Calculated properties

zirconium niobium nitride (ZrNbN₂) (space group P3m1) (+2.25% shear strain between [11-20] and [1-100]) was studied in GGA-PBE, where its mean distance to the nearest neighbour equals 2.228 Å, its shortest distance from Nb to its first shell of neighbours equals 2.202 Å and its longest distance from Nb to its first shell of neighbours equals 2.257 Å.
R-Nb2O5 (space group C2/m) (-1% uniaxial strain along [100]) was studied in GGA-PBE, where its hole mass (harmonic mean over directions) equals 1.948 m_e.
Within SevenNet-0 (machine-learned potential), SiC (space group P-6m2) is found to have an energy relative to the P63mc structure of 1166 meV/atom.
Ta₂WCN₂ (space group Amm2) (+3% uniaxial strain along [010], other dimensions held) was studied in r²SCAN+rVV10, where its computed band gap equals 0.00 eV.
Within LAK, HfTi2TaSi4 (space group Pmmm) is found to have a density of states within about 0.2 eV of the Fermi level of 0.513 states/eV per atom.
SnSiGe₂O₈ (space group P1̄) (+1% biaxial strain in the (001) plane, other dimensions held) was studied in GGA-PBEsol, where its electron effective mass equals 0.20 electron masses.
Within PET-MAD-S 1.6 (machine-learned potential), GaAlAsSb (space group P3m1) is found to have a formation energy of -0.31 eV per atom.
Within rev-vdW-DF2, lead bismuth tantalum oxide (Pb₂BiTaO₆) (space group Pmm2) is found to have a computed smallest direct gap of 1.609 eV.
Within GGA-PBE, tetragonal PbTiO3 (space group P4mm) is found to have a computed smallest direct gap of 2.893 eV.
the Ti-Ni-Cu-Al compound TiNiCu₂Al₈ (space group P422) (+1.2% biaxial strain in the (110) plane) was studied in EAM (force field), where its volume equals 16.8 Å³ per atom.
In₇GaGeSe₇ (space group P3m1) was studied in PET-MAD-S 1.6 (machine-learned potential) (remark: doubtful: it includes the strain energy of another functional's geometry), where its formation energy equals -0.49 eV per atom.
In the lab, unstrained Si3N4 (P63/m) shows a volume of 10.39 Å³/atom (200 K, diffraction). cubic Si₃N₄ (+0.8% biaxial strain in the (110) plane) was studied in GGA-PBEsol, where its volume equals 8.4 Å³ per atom.
TlCN₂ (space group P6₃/mmc) was studied in PET-OMAD-S (machine-learned potential), where its elastic constant C44 equals 12.55 GPa.
the Ca-Zr-Pt-Pb compound CaZrPt₂Pb (space group Cmmm) (at 2 GPa) was studied in PW91, where its computed band gap equals 0.00 eV.
Within PET-OMat-S (machine-learned potential), the Hf-Zr-Ni-Al compound HfZrNi₂Al₂ (space group Amm2) (-1% biaxial strain in the (001) plane) is found to have a volume of 15.6 Å³ per atom.
CaPbHf2O6 (space group P4/mmm) was studied in PBE0@PBE, where its computed smallest direct gap equals 5.181 eV.
Within GGA-PBE, terbium nickel antimonide (TbNiSb) (space group F4̄3m) (on the lattice of ScNiSb) is found to have a mean distance to the nearest neighbour of 2.650 Å and a mean distance from the Tb site to its 4 nearest neighbours of 2.650 Å.
Within LDA, Hg3GaN (space group Pm-3m) is found to have a volume of 20.1 Å³ per atom.
titanium niobium nitride (TiNbN₂) (space group Pmm2) was studied in r²SCAN, where its lattice constant a equals 2.784 Å, its lattice constant b equals 2.922 Å, its lattice constant c equals 5.074 Å, its density equals 6.789 g/cm³, its mean distance to the nearest neighbour equals 2.178 Å and its shortest distance from Nb to another atom equals 2.189 Å.
As measured, Sr2Fe2OS2F2 (I4/mmm) has an ordered moment of 3.3 μB (for Fe, give or take 0.1, taking the structure to be a non-collinear two-k one, at 12 to 20 K, by neutron diffraction, on a powder). Within GGA-PBE, Sr₂Fe₂OS₂F₂ (space group I4/mmm) (+1% uniaxial strain along [100]) is found to have a density of states within about 0.2 eV of the Fermi level of 0.393 states/eV per atom, a largest spin moment on one atom of 3.423 μB, an energy relative to the unstrained cell of 0.387 meV/atom and a uniaxial stress, positive in tension of 0.967 GPa.
Within GGA-PBEsol, lanthanum lead bromide (La₅Pb₃Br) (space group P6₃/mcm) (on the lattice of La5Pb3Cl) is found to have a density of states within about 0.4 eV of the Fermi level of 0.871 states/eV per atom.
Measurements on CdTe (F-43m) find a longitudinal speed of sound of 3.08 km/s. Measurements on CdTe (cubic, F-43m) find a Debye temperature of 160 K. Measurements on CdTe (zincblende, F-43m) find a Poisson's ratio of 0.41 and a transverse speed of sound of 1.7 km/s (300 K). wurtzite CdTe was studied in LDA, where its elastic constant C33 equals 78.79 GPa, its elastic constant C44 equals 12.20 GPa, its Poisson's ratio (Hill average) equals 0.355, its longitudinal speed of sound in a polycrystal equals 3.306 km/s, its transverse speed of sound in a polycrystal equals 1.566 km/s and its elastic Debye temperature equals 163.3 K.
lead tin oxide (PbSnO₃) (space group Amm2) (+1.5% biaxial strain in the (010) plane) was studied in GGA-PBE, where its lowest optical phonon at the zone centre (negative if imaginary) equals -66.32 cm⁻¹.
In experiments on CdS (sphalerite, F-43m) at ambient pressure, the band gap is 2.42 eV (298 K). Within GW (G0W0 from PBE), zinc-blende CdS (space group F-43m) (at 8 GPa) is found to have a computed band gap of 2.41 eV.